Simulation summary

In₇Nb (space group Im3̄m) by MACE-MPA-0 (machine-learned potential) (remark: without LO-TO splitting) → highest Γ-point phonon frequency 133 1/cm
Nb2WCrN4 (space group Fmm2) by PBE → theoretical band gap E_g 0.0 eV
IrCdSr₃O₆ (space group R3̄c), +1.6% biaxial strain parallel to (0001), zero out-of-plane strain by LDA → theoretical band gap E_g 0.0 eV
Cs2NaInF6 (space group Fm-3m) by PBE → unit-cell parameter a 9.089 Å, theoretical density 4.579 g/cm³, avg. NN distance r_NN 2.370 Å [experimental value: a = 8.905 Å (diffraction), density = 4.87 g/cm³ (K2NaCrF6 type, X-ray density)]
alpha-SnCsI₃, uniaxial [001] strain of +0.8% by PET-OMAD-S (machine-learned potential) → strain energy 0.366 meV per atom, tension-positive uniaxial stress 0.305 GPa
ZrWS₃Se (space group P3m1) by PBE+D3(BJ) (remark: doubtful) → density of states within about 0.2 eV of the Fermi energy 0.233 states/eV per atom
PbTi2SnO6 (space group Fm-3m) by MACE-MPA-0 (machine-learned potential) → average volume per atom 12 Å^3/atom
CoLi₂Na₃F₈ (space group R3̄m) by PBE+U → net magnetization 0.3 μB per atom
Al₆NP₂As₃ (space group P3m1) by PBEsol → average volume per atom 20 Å^3/atom
MnCoFe₂ (space group R3m), -1.5% (0001) biaxial strain by PBE (remark: doubtful) → unit-cell parameter a 2.448 Å, c-axis length 24.33 Å, theoretical density 8.901 g/cm³, avg. NN distance r_NN 2.425 Å, shortest Mn–X distance (X in the first shell) 2.403 Å, first-shell Mn bond distance (max.) 2.481 Å
Cr₃WO₁₂ (space group Pm), +1.5% (001) biaxial strain by rVV10 → strain energy 1.279 meV per atom, avg. in-plane stress (+ = tension) 1.129 GPa
GaCrS₂I₂, isolated sheet by RPBE → net magnetization 0.5 μB per atom
La2ScHf (space group Pmm2) by PBE+rVV10L → density of states within about 0.2 eV of the Fermi energy 1.589 states/eV per atom, average band velocity magnitude at E_F 1.979 10⁵ m/s
AlGa₃P₄ (space group P4̄m2) by LDA → θ_D from elastic constants 463.6 K
NbW2 (space group P-3m1) by rev-vdW-DF2 → density of states within about 0.2 eV of the Fermi energy 0.450 states/eV per atom, average band velocity magnitude at E_F 8.271 10⁵ m/s
CdLi₃ (space group Fm3̄m) by revPBE → frequency of the lowest Γ-point optical mode (negative values denote imaginary frequencies) 156.5 1/cm
open-framework Si (Si24) (space group Cmcm) by PBE (remark: doubtful: it includes the strain energy of another functional's geometry) → total energy with respect to the diamond structure 90.46 meV per atom
Ti2HfCN2 (space group I4/mmm) by SCAN (remark: doubtful: it includes the strain energy of another functional's geometry) → heat of formation -1.6 eV/atom
AlGaIn₂P₄ (space group R3m), uniaxial [112̄0] strain of +1.2% by vdW-DF2 → hole effective mass (harmonic mean over directions) 0.192 m0
GeBi2Te4 (space group I-4m2) by PBEsol → heat of formation 0.0 eV/atom [experimental value: GeBi2Te4 (R-3m): formation enthalpy = -149.8 kJ/mol, or -0.2218 eV/atom (298 K, EMF)]
GeP, isolated sheet, in-plane ε_xx = ε_yy = -2.4% by PBEsol → avg. NN distance r_NN 2.329 Å, vertical height h between the lowest and highest atoms 5.062 Å, shortest P–X distance (X in the first shell) 2.326 Å, first-shell P bond distance (max.) 2.353 Å
monoclinic NaOH, +2.25% (010) biaxial strain by HSE06@PBE → theoretical minimum direct energy gap 4.660 eV
MoTiCN (space group P3m1) by vdW-DF2 → density of states within about 0.2 eV of the Fermi energy 0.498 states/eV per atom, average band velocity magnitude at E_F 3.007 10⁵ m/s
AuInO (space group Cmme) by PBE → heat of formation -0.3 eV/atom
BeCd₂S₃ (space group P3m1) by vdW-DF-cx → hole effective mass (harmonic mean over directions) 0.403 m0
SnMgO₂ (space group P4mm) by MACE-MPA-0+D3(BJ) (machine-learned potential) → average volume per atom 17 Å^3/atom
ZrZnCu₂S₄ (space group I4̄2m) by PBEsol → average volume per atom 19 Å^3/atom
NbHf₂IrO₈ (space group Cmm2), uniaxial [100] strain of -1.2% by PET-OMat-S (machine-learned potential) → strain energy 2.203 meV per atom, tension-positive uniaxial stress -4.796 GPa
AlB2-type VB2 (space group P6/mmm), -1.6% uniaxial strain along [1-100] by PBEsol → frequency of the lowest Γ-point optical mode (negative values denote imaginary frequencies) 477.1 1/cm
MoO₂Br₂, isolated sheet, in-plane ε_xx = ε_yy = +1% by PBEsol → electron affinity (EA) 5.5 eV
Ga₄AsSb₃ (space group P4̄3m) by PBEsol (remark: without LO-TO splitting) → highest Γ-point phonon frequency 229 1/cm
VMoTi₂Si₄ (space group Pmm2), +1.5% (010) biaxial strain by PBE → average volume per atom 15 Å^3/atom